Computed values

- Zr2RuGe2 (space group P4/mbm), +1% uniaxial strain along [110]: MACE-MPA-0 (machine-learned potential) (remark: doubtful: it relaxed to a cell whose proportions differ from the given one's by over 8%) energy relative to the unstrained structure 0.993 meV/atom, applied uniaxial stress (σ > 0 for tension) 1.807 GPa
- orthorhombic FeCo2Rh (space group Pmm2, #25): PBEsol+SOC (remark: not the ground state) mean density of states in a window of roughly ±0.2 eV centred on EF 1.442 states/eV per atom, maximum spin magnetic moment on a single atom 2.448 μB, max. abs. orbital moment on a single atom 0.074 μB, E − E(I-4m2) 4.11 meV/atom
- scheelite-type CaMoO4 (space group I41/a), +4.5% shear strain between [110] and [001]: evGW0@r2SCAN theoretical electronic band gap 6.09 eV [experiment: unstrained CaMoO4 (tetragonal scheelite, I41/a): band gap = 4.5 eV (single crystal, optical absorption)]
- tetragonal NdScSb (space group I4/mmm, #139): HSE06 mean density of states in a window of roughly ±0.2 eV centred on EF 0.385 states/eV per atom, spin polarization ratio near the Fermi energy 63.43 %, maximum spin magnetic moment on a single atom 3.395 μB
- tetragonal MgMnCoPt (space group P-42m, #111), (100) biaxial strain, ε = +1%: PBEsol V/N 13.4 Å^3/atom
- tetragonal dichromium nitride (Cr2N) (space group I41/amd, #141): LDA V/N 9.0 Å^3/atom [experiment: Cr2N (P-31m): volume = 9.97 Å³/atom (diffraction)]
- trigonal In5GaP3Sb3 (space group P3m1, #156): SG4 V/N 28.7 Å^3/atom
- cubic VRh3 (space group Pm-3m, #221), +1.6% biaxial (001) strain at constant perpendicular cell length: r2SCAN theoretical electronic band gap 0.00 eV